| crystal | symmetry | system | experiment | theory | remark | result |
|---|---|---|---|---|---|---|
| ordered Mg$_{0.25}$Cd$_{0.25}$Hg$_{0.5}$S | No. 156 | - | - | DFT (LDA) | doubtful: it includes the strain energy of another functional's geometry | enthalpy of formation -0.7 eV atom⁻¹ |
| Hf3PtSe8 | P-3m1 | -3% biaxial strain in the (0001) plane | - | r2SCAN+D3(BJ) | - | calculated bandgap 0.3 eV |
| Al$_{5}$Ru$_{4}$Ni | No. 156 | - | - | mBEEF | - | near-Fermi-level density of states (DOS, window half-width ≈ 0.2 eV) 0.611 states/eV per atom |
| FeLaGe$_{3}$ | No. 107 | - | - | r2SCAN+rVV10 | - | calculated bandgap 0.0 eV |
| TiSeS$_{4}$ | No. 10 | - | - | r2SCAN+D3(BJ) | - | 50th-percentile optical transition energy 2.341 eV |
| In$_{2}$AuIrMg$_{4}$ | No. 187 | - | - | DFT-PBEsol | - | near-Fermi-level density of states (DOS, window half-width ≈ 0.2 eV) 0.362 states/eV per atom |
| iridium diboride | No. 59 | - | - | DFT-PBEsol | - | bulk modulus B 297 GPa |
| WTi$_{8}$ | No. 139 | at the lattice parameters of V$_{8}$W | - | HSEsol | - | near-Fermi-level density of states (DOS, window half-width ≈ 0.2 eV) 1.088 states/eV per atom |
| S | Pm-3m | - | - | MACE-MPA-0 (machine-learned potential) | - | stiffness matrix element C11 78.07 GPa; stiffness matrix element C12 108.0 GPa; stiffness matrix element C44 19.98 GPa |
| molybdenum dioxide | No. 205 | - | MoO2 (rutile-type): density = 6.47 g/cm³ | DFT (r2SCAN) | - | length of lattice vector a 5.006 angstrom; calculated density 6.776 g cm⁻³; average nearest-neighbor distance ⟨d$_{NN}$⟩ 2.046 angstrom; minimum distance from Mo to its nearest neighbors 2.046 angstrom; longest Mo–neighbour distance in the first coordination sphere 2.046 angstrom |
| TiCo$_{2}$NiO$_{6}$ | No. 146 | - | - | DFT-PBEsol | - | lowest Γ-point phonon frequency excluding acoustic modes (imaginary reported as negative) 219.5 cm-1 |
| Sn$_{2}$AgSb | No. 74 | - | - | DFT-PBEsol | - | cell volume per atom 26 Å³ per atom |
| MgSr$_{2}$H$_{6}$ | No. 164 | +2% strain along the [11$\bar{2}$0] axis, no transverse cell relaxation | - | mBEEF | doubtful | hole conductivity effective mass (directional harmonic mean) 1.053 m0 |
| ScCuAlSn | Pmmm | - | - | DFT-PBEsol | without LO-TO splitting | highest phonon wavenumber at q = 0 (without LO–TO splitting) 317 cm-1 |
| divanadium phosphide | No. 140 | - | - | PET-OMAD-S (machine-learned potential) | - | enthalpy of formation -0.8 eV atom⁻¹ |
| xenon | No. 194 | - | Xe (solid): band gap = 9.3 eV (direct) | TASK | - | calculated bandgap 10.0 eV |
| Y$_{2}$SeO$_{6}$ | No. 121 | - | - | TPSSh | - | calculated bandgap 4.9 eV |
| ordered W$_{0.5}$Mo$_{0.5}$S$_{2}$ | No. 59 | - | W0.5Mo0.5S2 (alloy, P63/mmc): band gap = 1.4 eV (photoluminescence at ambient conditions) | DSH | - | calculated bandgap 1.6 eV |
| Zr3Bi2Sb | Cmcm | - | - | DFT (r2SCAN) | - | near-Fermi-level density of states (DOS, window half-width ≈ 0.4 eV) 0.563 states/eV per atom; G$_{VRH}$ 56.40 GPa; Young's modulus E in the Hill approximation 140.7 GPa; ν$_{H}$ 0.248; longitudinal wave speed c$_{L}$ in a polycrystal 4.304 km s⁻¹; aggregate shear-wave velocity V$_{S}$ 2.493 km s⁻¹ |
| CaGeS$_{2}$ | No. 227 | - | - | vdW-DF3-opt2 | - | hole conductivity effective mass (directional harmonic mean) 1.165 m0; G$_{VRH}$ 41.37 GPa; Young's modulus E in the Hill approximation 102.2 GPa; stiffness matrix element C11 156.9 GPa; stiffness matrix element C12 17.86 GPa |
| ordered ZnSe$_{0.2}$Te$_{0.8}$ | No. 8 | uniaxial strain ε = +2% along [001] | - | mBJ | - | hole conductivity effective mass (directional harmonic mean) 0.342 m0 |
| Zr4HfWN6 | C2/m | - | - | PET-OMat-S (machine-learned potential) | without LO-TO splitting | highest phonon wavenumber at q = 0 (without LO–TO splitting) 706 cm-1 |
| Zn$_{3}$Be$_{3}$Se$_{5}$Te | No. 156 | - | - | SevenNet-0 (machine-learned potential) | - | bulk modulus B 63 GPa |
| NaLa2TlSe3S | Pm | - | - | hybrid DFT (HSE06) | - | length of lattice vector a 7.570 angstrom; length of lattice vector b 4.350 angstrom; c lattice constant 7.813 angstrom; calculated density 5.329 g cm⁻³; average nearest-neighbor distance ⟨d$_{NN}$⟩ 3.008 angstrom |